Simulation summary

PBE0 run on Be4Te3Se (space group P-43m) finished: calculated smallest direct gap = 3.397 eV
PET-MAD-S 1.6 (machine-learned potential) run on potassium yttrium fluoride KYF4 (space group R-3m), under uniaxial strain of -3.6% in the [11-20] direction finished: energy relative to the unstrained cell = 5.524 meV/atom, uniaxial stress, positive in tension = -3.060 GPa
r2SCAN meta-GGA run on NiAs-type NiTe finished: volume = 18.3 Å³/atom [measured: volume = 18.45 Å³/atom (diffraction)]
PBE0 run on ZrSi2O6 (space group C222) finished: calculated smallest direct gap = 7.698 eV
r2SCAN meta-GGA run on lanthanum cobalt tin oxide La2CoSnO6 (space group Fm-3m), external pressure of 10 GPa finished: density of states within about 0.2 eV of the Fermi level = 0.574 states/eV per atom, spin polarisation near the Fermi level = -82.83 %, largest spin moment on one atom = 2.412 μB
HSE06@PBE run on orthorhombic GeS, under uniaxial strain of -1% in the [001] direction finished: calculated smallest direct gap = 1.752 eV [measured: unstrained GeS (Pnma): smallest direct gap = 1.7 eV (single crystal, 20 K, photoreflectance)]
MACE-MPA-0 (machine-learned potential) run on Mn3Ag2Zn5 (space group P4/mmm) finished: bulk modulus = 91 GPa
AM05 run on Cd4SSe3 (space group Cm), under uniaxial strain of +2% in the [010] direction finished: energy relative to the unstrained cell = 1.537 meV/atom, uniaxial stress, positive in tension = 0.911 GPa
PBE+D3(BJ) run on CuIn2SbS2 (space group I-4m2) (remark: without LO-TO splitting) finished: highest zone-center phonon = 283 cm-1
DFT (PBEsol) run on rock-salt NaBr (space group Fm-3m) finished: electron effective mass = 0.31 m_e
DFT (PBE) run on GeSi5N8 (space group Pm), under uniaxial strain of -2% in the [100] direction finished: volume = 10.8 Å³/atom
DFT (PBEsol) run on vanadium niobium oxide VNbO4 (space group Cmmm) finished: magnetic moment = 0.31 μB/atom
DFT (PBE) run on indium gallium phosphide InGaP2 (space group Pmc2_1), Pm ordered phase, 67% dissimilar pairs finished: density = 4.352 g/cm³, mean distance to the nearest neighbour = 2.433 Å
optB88-vdW run on B2 ZnCu finished: volume = 13.3 Å³/atom [measured: volume = 12.77 Å³/atom (diffraction)]
vdW-DF2 run on Ge6SiC3 (space group R3m) finished: volume = 19.1 Å³/atom
PBE+U run on lithium manganese gallium oxide Li3Mn2GaO6 (space group C2/m) finished: volume = 9.5 Å³/atom